Task: estimate the DFT-LDA result for NaCl-type LaSe.
Answer: V/N 27 Å3/atom
In experiments on it, the volume is 27.65 Å³/atom (diffraction).

Q: What does r2SCAN meta-GGA give for γ-TiAl (P4/mmm) (-3% biaxial strain in the (001) plane)?
A: The ρλ perpendicular to the c-axis is 7.886 10⁻¹⁶ Ω m², the ρλ along the c-axis is 10.28 10⁻¹⁶ Ω m² and the average of the two in-plane principal stresses (tension taken as positive) is -5.946 GPa.

Task: estimate the GGA-PBEsol result for GaInP₂ (P4̄m2, no. 115).
Answer: V/N 23 Å3/atom

Q: What does r2SCAN meta-GGA give for P₂SZr₂ (P3̄m1, no. 164)?
A: The calculated band gap is 0.5 eV.

Q: What does GW (G0W0@PBE) give for CdMgS₂ (P4̄m2, no. 115) (under biaxial strain of +2% in the (001) plane)?
A: The calculated band gap is 3.3 eV.

Q: What does GGA-PBEsol give for B2 BrCs (at 4 GPa)?
A: The c44 is 22.15 GPa, the Poisson's ratio (Voigt–Reuss–Hill average) is 0.284, the polycrystalline P-wave velocity is 3.280 km s⁻¹, the transverse sound velocity vt of the polycrystalline aggregate is 1.801 km s⁻¹ and the Debye temperature ΘD from the average sound velocity is 187.3 K.
As measured, BrCs (CsCl type, Pm-3m) at ambient pressure has a C44 of 7.2 GPa, a longitudinal speed of sound of 2.491 km/s (single crystal, 286 K, Hill average of single-crystal constants, ultrasonic pulse) and a transverse speed of sound of 1.408 km/s (single crystal, 298 K, Hill average of single-crystal constants, ultrasonic pulse). As measured, BrCs (Pm-3m) at ambient pressure has a Poisson's ratio of 0.262 (polycrystal, 260 K, Hill average computed from single-crystal elastic constants) and a Debye temperature of 145 K (single crystal, calorimetric, specific heat at 1.7-20 K).

Task: estimate the GGA-PBEsol result for BeCd₂Se₃ (I4̄m2, no. 119).
Answer: Debye temperature ΘD from the average sound velocity 227.1 K

Task: estimate the DFT-LDA result for chalcopyrite GaAlAs2 (I-42d).
Answer: hole effective mass mh* harmonically averaged over directions 0.145 m_0

Q: What does PET-OMat-S (machine-learned potential) give for C₂HfMoV (R3m, no. 160)?
A: The formation energy per atom is -0.5 eV per atom.

Task: estimate the r2SCAN meta-GGA result for fcc Pd (under biaxial strain of -3% in the (001) plane).
Answer: ρλ perpendicular to the c-axis 4.101 10⁻¹⁶ Ω m², ρλ along the c-axis 4.411 10⁻¹⁶ Ω m², strain energy per atom 11.75 meV atom⁻¹ and average of the two in-plane principal stresses (tension taken as positive) -4.586 GPa

Task: estimate the DFT-LDA result for CdO₄Zn₃ (Pm3̄m, no. 221).
Answer: bulk modulus 195 GPa

Task: estimate the AM05 result for AsSb₃Sn₄ (Pm3̄m, no. 221) (remark: doubtful: it includes the strain energy of another functional's geometry).
Answer: formation energy per atom 0.0 eV per atom

Task: estimate the GGA-PBEsol result for Cs2AgSbCl6 double perovskite (Fm-3m).
Answer: hole effective mass mh* harmonically averaged over directions 0.366 m_0

Q: What does PET-MAD-S 1.6 (machine-learned potential) give for C₄HfTi₃ (P4/mmm, no. 123)?
A: The min. optical phonon freq. at Γ (imag. as negative) is 135.7 1/cm.

Task: estimate the r2SCAN meta-GGA result for TiCuAl (I4mm).
Answer: directionally averaged resistivity–mean free path product 12.43 10⁻¹⁶ Ω m², ρλ perpendicular to the c-axis 14.11 10⁻¹⁶ Ω m², ρλ along the c-axis 10.04 10⁻¹⁶ Ω m², Poisson's ratio (Voigt–Reuss–Hill average) 0.277, polycrystalline P-wave velocity 6.504 km s⁻¹ and transverse sound velocity vt of the polycrystalline aggregate 3.613 km s⁻¹

Task: estimate the GGA-PBE result for xenotime O₄PY (I4₁/amd, no. 141) (remark: doubtful: it includes the strain energy of another functional's geometry).
Answer: formation energy per atom -3.0 eV per atom

Task: estimate the GGA-PBEsol result for ScAlAs2 (P3m1).
Answer: Voigt–Reuss–Hill shear modulus 12.58 GPa, Young's modulus (Voigt–Reuss–Hill average) 35.36 GPa, c11 85.69 GPa, c12 46.63 GPa and c13 51.99 GPa

Task: estimate the GGA-PBEsol result for AgBr₄Cu₃ (Pm3̄m, no. 221).
Answer: Voigt–Reuss–Hill shear modulus 13.48 GPa, Young's modulus (Voigt–Reuss–Hill average) 37.72 GPa, largest normal-mode wavenumber at the simulation cell's Brillouin-zone center 180.4 1/cm, Poisson's ratio (Voigt–Reuss–Hill average) 0.399, polycrystalline P-wave velocity 3.498 km s⁻¹ and transverse sound velocity vt of the polycrystalline aggregate 1.435 km s⁻¹

Q: What does r2SCAN meta-GGA give for AuGeLa (P6₃mc, no. 186) (uniaxial strain ∥ [0001]: +1.6%)?
A: The a is 4.471 Å, the lattice parameter c is 8.346 Å, the crystallographic density Dx is 9.389 g/cm3, the mean NN distance is 2.803 Å, the shortest Ge nearest-neighbour distance is 2.593 Å and the largest Ge–ligand distance in the first coordination shell is 2.593 Å.
Experiment gives unstrained AuGeLa (P63mc) a = 4.462, c = 8.161 Å (diffraction).

Task: estimate the WC result for HgZnSTe (R3m).
Answer: calculated band gap 0.0 eV

Task: estimate the BKS (force field) result for α-quartz O₂Si (P3₁21, no. 152) (under biaxial strain of +2% in the (0001) plane).
Answer: V/N 13 Å3/atom
Experimentally, unstrained O2Si (P3221) has a volume of 12.57 Å³/atom (diffraction).

Q: What does r2SCAN meta-GGA give for 4H-Ag (P6₃/mmc, no. 194) (under biaxial strain of -3% in the (0001) plane) (remark: doubtful)?
A: The strain energy per atom is 20.90 meV atom⁻¹.

Q: What does rigid-ion Morse (force field) give for MgO₂Zn (R3̄m, no. 166) (uniaxial strain ∥ [11̄00]: +1.6%)?
A: The V/N is 9 Å3/atom.

Q: What does GGA-PBEsol give for Hg₂Na (Fd3̄m, no. 227)?
A: The bulk modulus is 32 GPa.

Q: What does GGA-PBEsol give for CGaNb₂ MAX phase (P6₃/mmc, no. 194)?
A: The intrinsic resistivity at 300 K is 21 uOhm cm.

Q: What does GGA-PBEsol give for AlN₃ScY (P3m1, no. 156) (remark: without LO-TO splitting)?
A: The ω_max(Γ) is 659 1/cm.

Q: What does r2SCAN meta-GGA give for AuIn₂ (Fm3̄m, no. 225) (under biaxial strain of +3% in the (111) plane) (remark: without LO-TO splitting)?
A: The ω_max(Γ) is 120 1/cm.

Q: What does r2SCAN meta-GGA give for CdZnS2 (P-4m2) (at 0.5 GPa)?
A: The electron effective mass is 0.17 m_0.

Q: What does PET-OMAD-S (machine-learned potential) give for trigonal Mg₃Sb₂ (at 2 GPa)?
A: The Voigt–Reuss–Hill shear modulus is 21.46 GPa, the Young's modulus (Voigt–Reuss–Hill average) is 56.30 GPa, the c11 is 80.10 GPa, the c12 is 42.60 GPa, the c13 is 30.43 GPa and the c33 is 81.93 GPa.
In the lab, Mg3Sb2 (P-3m1) at ambient pressure shows a shear modulus of 15.7 GPa (resonant ultrasound spectroscopy) and a Young's modulus of 41 GPa (approximate value).

Task: estimate the vdW-DF-C09 result for NaCl-type InTe (under biaxial strain of -3% in the (111) plane).
Answer: mean density of states in a window of roughly ±0.2 eV centred on EF 0.452 states/eV per atom, Fermi-surface average of vF 10.04 10⁵ m/s and average of the two in-plane principal stresses (tension taken as positive) -2.036 GPa

Task: estimate the r2SCAN meta-GGA result for layered LiCoO2 (R-3m).
Answer: electron effective mass 1.61 m_0

Q: What does DFT-LDA give for zinc-blende ZnS (F-43m) (+6.75% shear strain between [001] and [110])?
A: The strain energy per atom is 13.71 meV atom⁻¹ and the shear stress τ is 3.496 GPa.